{"formula": "NbTe₄Br", "sg": "C2/c", "xc": "DFT-HSE06", "theoretical minimum vertical gap between the valence and conduction bands [eV]": 0.84}
{"formula": "TmMgGa", "sg": "P-62m", "xc": "DFT-r2SCAN", "elastic shear modulus [GPa]": 56.6, "Young's modulus [GPa]": 133}
{"formula": "8H-ZnS", "sg": "P6₃mc", "xc": "DFT-r2SCAN", "theoretical energy band gap [eV]": 2.72, "measured": "band gap = 3.83 eV (8H)"}
{"formula": "Ba₃VO₆", "sg": "Cmc2₁", "xc": "r2SCAN+U", "V/N [Å^3/atom]": 19.8}
{"formula": "MnFeO(PO₄)", "sg": "Pnma", "xc": "DFT-r2SCAN", "E_form [eV per atom]": -2.14}
{"formula": "rhombohedral YOF", "xc": "an optimally tuned hybrid with spin-orbit coupling", "theoretical energy band gap [eV]": 7.80, "measured": "band gap = 7.2 eV (powder)"}
{"formula": "Co7Ge", "sg": "Pmm2", "xc": "DFT-r2SCAN", "largest local moment [μB]": 1.95, "spontaneous magnetization [T]": 1.58, "magnitude of the spin polarisation P at the Fermi energy [%]": 55, "E(lowest non-FM order) − E(FM) [meV per magnetic atom]": 111}
{"formula": "TiTaSi", "sg": "I4/mmm", "xc": "DFT-r2SCAN", "E_form [eV per atom]": -0.60}
{"formula": "RbLiBr2", "sg": "Cmcm", "xc": "r2SCAN+rVV10", "mass per unit volume [g/cm³]": 3.42, "energy relative to the most stable decomposition products [meV per atom]": 1, "atomization energy per atom [eV per atom]": 3.22}
{"formula": "Eu₃GeO", "sg": "Imma", "xc": "DFT-r2SCAN", "V/N [Å^3/atom]": 23.7}
{"formula": "Heusler Co₂TiSi", "xc": "DFT-r2SCAN", "bulk modulus B0 [GPa]": 218}
{"formula": "Ti2Mn3Ge", "sg": "P63/mmc", "case": "(0001) surface", "xc": "DFT-r2SCAN", "γ_surf [J/m2]": 2.19}
{"formula": "Mn₂Fe₅Al", "sg": "P4/mmm", "case": "double counting: fixed, bands: pbesol, kelvin: 300", "xc": "PBEsol+DMFT at 300 K with a fixed double counting, paramagnetic", "Eg (DMFT, paramagnetic) [eV]": 0.0, "largest long-lived local moment along one axis in paramagnetic DMFT [μB]": 2.82, "largest unscreened (instantaneous) local moment along one axis within DMFT [μB]": 3.17}
{"formula": "PtVO₄", "sg": "I4₁md", "xc": "r2SCAN+U", "theoretical minimum vertical gap between the valence and conduction bands [eV]": 1.10}
{"formula": "WCo₇", "sg": "P6̄m2", "xc": "DFT-r2SCAN", "largest local moment [μB]": 2.03, "spontaneous magnetization [T]": 1.15, "magnitude of the spin polarisation P at the Fermi energy [%]": 50, "E(lowest non-FM order) − E(FM) [meV per magnetic atom]": 64}
{"formula": "SrV₁₀O₁₅", "sg": "Cmce", "xc": "r2SCAN+U", "theoretical minimum vertical gap between the valence and conduction bands [eV]": 0.86}
{"formula": "ThNi5P2", "sg": "Immm", "xc": "DFT-r2SCAN", "V/N [Å^3/atom]": 13.3}
{"formula": "MgTa3Ru4", "sg": "Pmmm", "case": "(112) surface", "xc": "DFT-r2SCAN", "E_vac − EF [eV]": 4.58}
{"formula": "Ba₂SrO₃", "sg": "Immm", "xc": "DFT-r2SCAN", "V/N [Å^3/atom]": 19.9}
{"formula": "La₂SnO₂", "sg": "I4/mmm", "xc": "DFT-r2SCAN", "bulk modulus B0 [GPa]": 57}
{"formula": "Fe₄CoAl₅", "sg": "P4/mmm", "xc": "DFT-r2SCAN", "magnetic moment per atom [μ_B/atom]": 0.00}
{"formula": "TiMnH₄", "sg": "P4/mmm", "xc": "DFT-r2SCAN", "E_form [eV per atom]": -0.29}
{"formula": "HfSi₂O₆", "sg": "C2/c", "xc": "the RPA on the volume (on r2SCAN's orbitals)", "V_RPA [Å^3/atom]": 12.56}
{"formula": "Cd₂GeSiP₄", "sg": "I4̄", "xc": "DFT-r2SCAN", "electronic part of the relative permittivity at the r²SCAN level": 10.20}
{"formula": "ScVO₃", "sg": "Ibca", "xc": "r2SCAN+U+rVV10", "remark": "the magnetic order is undecided", "magnetic moment per atom [μ_B/atom]": 0.40}
{"formula": "LiAsSe2", "sg": "Cc", "xc": "diffusion Monte Carlo on cohesion (with LDA's fixed nodes, against r2SCAN+rVV10)", "change in cohesive energy on going from DFT to diffusion QMC [eV per atom]": -0.17}
{"formula": "Fe₅Al₄Si", "sg": "P4/mmm", "xc": "DFT-r2SCAN", "largest local moment [μB]": 2.21, "spontaneous magnetization [T]": 0.00, "magnitude of the spin polarisation P at the Fermi energy [%]": 0.00, "E(lowest non-FM order) − E(FM) [meV per magnetic atom]": -9}
{"formula": "SnI₂Cl₂", "sg": "C2/c", "case": "(111) face", "xc": "r2SCAN+rVV10", "γ_surf [J/m2]": 0.10}
{"formula": "Rb2SiAs2", "sg": "Ibam", "xc": "DFT-r2SCAN", "E_form [eV per atom]": -0.58}
{"formula": "CaScSb", "sg": "P4/nmm", "xc": "DFT-r2SCAN", "mass per unit volume [g/cm³]": 4.19, "energy relative to the most stable decomposition products [meV per atom]": 38, "atomization energy per atom [eV per atom]": 3.85, "N(EF) [per eV per atom]": 0.225}
{"formula": "MoIr₇", "sg": "Fm3̄m", "case": "(211) face", "xc": "DFT-r2SCAN", "γ_surf [J/m2]": 3.05}
{"formula": "Zr₂S₃", "sg": "P2₁/m", "xc": "DFT-r2SCAN", "bulk modulus B0 [GPa]": 80}